DFT results

Formula & Space group & Case & Method & Remark & Result & lab value \\
\hline
PbRu$_{2}$SnO$_{6}$ & #123 & at p = 8 GPa & GGA-PBEsol & - & volume 11.7 Å³/atom & - \\
WMoS$_{2}$Se$_{2}$ & #8 & - & PBE+D3(BJ) & - & theoretical energy gap 0.78 eV & WMoS2Se2 (alloy, P63/mmc): optical gap = 1.74 eV (nanostructure, UV-Vis absorbance) \\
YPb$_{3}$ & #221 & - & RPBE & doubtful & average DOS within approximately ±0.2 eV of the Fermi level 0.592 states/eV per atom; Fermi-surface average of v$_{F}$ 5.648 10⁵ m/s & - \\
antifluorite Be$_{2}$C & - & - & r²SCAN & - & volume 6.7 Å³/atom & volume = 6.77 Å³/atom (diffraction) \\
Ta$_{4}$GeC$_{3}$ & #215 & - & GGA-PBEsol & - & ΔE$_{f}$ 0.17 eV atom⁻¹ & - \\
AlIn$_{3}$SbAs$_{3}$ & #160 & - & LDA & - & theoretical energy gap 0.00 eV & - \\
Ni2In-type Rb$_{2}$S & - & - & GGA-PBEsol & doubtful & unit-cell edge length c 7.337 Å & - \\
S & C2/m & - & r²SCAN & - & average DOS within approximately ±0.2 eV of the Fermi level 0.354 states/eV per atom; Fermi-surface average of v$_{F}$ 4.972 10⁵ m/s & - \\
BeCl2 & Ibam & on the lattice of BeBr2 & LDA & - & electron effective mass m* 0.36 m_0 & - \\
W$_{7}$Co & #229 & - & MACE-MPA-0 (machine-learned potential) & - & volume 15.6 Å³/atom & - \\
cubic perovskite TlMnF$_{3}$ & - & under uniaxial strain of +2.25% in the [001] direction & r2SCANh & - & maximum local spin moment 4.613 μ_B & unstrained TlMnF3 (cubic perovskite, Pm-3m): ordered moment = 4.9 μB (for Mn, 4.2 K, neutron diffraction) \\
RuNiCu & P3m1 & - & SevenNet-0 (machine-learned potential) & - & volume 12.3 Å³/atom & - \\
Ga$_{4}$Br$_{7}$ & #166 & biaxially strained by +0.75% in the (0001) plane & r²SCAN & - & a 7.418 Å; unit-cell edge length c 44.86 Å; theoretical density 3.907 g/cm^3; ⟨d$_{NN}$⟩ 2.568 Å; d$_{min}$(Br–first shell) 2.327 Å; longest Br–neighbour distance in the first coordination sphere 2.551 Å & - \\
LiPd2CrO4 & Pmmn & - & r²SCAN & - & net spin moment 0.38 μB/atom & - \\
Li$_{2}$Sr$_{6}$SbAsO$_{12}$ & #148 & biaxially strained by +1.6% in the (11$\bar{2}$0) plane & PET-OMat-S (machine-learned potential) & - & ΔE vs. the undeformed cell 3.779 meV/atom; direction-averaged in-plane stress σ$_{ip}$ (positive for tension) 2.588 GPa & - \\
CrV$_{2}$CSi & #63 & - & GGA-PBE & - & net spin moment 0.20 μB/atom & - \\